Simulation summary

1. As4Te3S3 in Cm, monoclinic: TPSSh calculated energy gap 1.2 eV
2. BaTiF6(11-20) surface in R-3m, rhombohedral, 11.1 Å film: HISS+SOC calculated energy gap 7.6 eV
3. BaSrUNiO6 in F-43m, cubic: HSE06 calculated energy gap 3.3 eV
4. Fe2Co3Ni3 in P-1, triclinic: HSE06 calculated energy gap 0.0 eV
5. CdCo2F6(11-20) surface in P-31m, trigonal, 10.3 Å film: PBEsol calculated energy gap 0.3 eV
6. Co2ZnSi(110) surface in P4/mmm, tetragonal, 15.2 Å film: PBEsol calculated energy gap 0.0 eV
7. TaCo2Ni(100) surface in I-4m2, tetragonal, 5.4 Å film: r²SCAN calculated energy gap 0.0 eV
8. Au(10-10) surface in Fm-3m, cubic, 11.1 Å film: HSE06 calculated energy gap 0.0 eV; vs measured: bulk Au (Fm-3m): band gap = 0 eV (a metal, no gap)
9. AgS2(001) surface in Pa-3, cubic, 6.1 Å film: HISS+SOC calculated energy gap 0.0 eV
10. AsP3 in Pm, monoclinic: HSE12 (remark: doubtful: the cells may differ in a second way, such as a distortion that only some of them made, so their differences needn't come from the stated change) calculated energy gap 0.0 eV
11. Ir8Rh(100) surface in I4/mmm, tetragonal, 4.1 Å film: HSE06 calculated energy gap 0.0 eV
12. HgS in Cm, monoclinic: MS0 calculated energy gap 0.0 eV; vs measured: HgS (red HgS, P3121): band gap = 2.1 eV
13. K2AuCoO4 in Amm2, orthorhombic: HSE06 calculated energy gap 3.7 eV
14. ScAgSn(10-10) surface in P6_3mc, hexagonal, 7.9 Å film: TASK calculated energy gap 0.0 eV
15. Fe4Pd3Ni in C2/m, monoclinic: HSE06 calculated energy gap 0.0 eV
16. Bi6Sb3AsSe4 in P1, triclinic: r²SCAN calculated energy gap 0.0 eV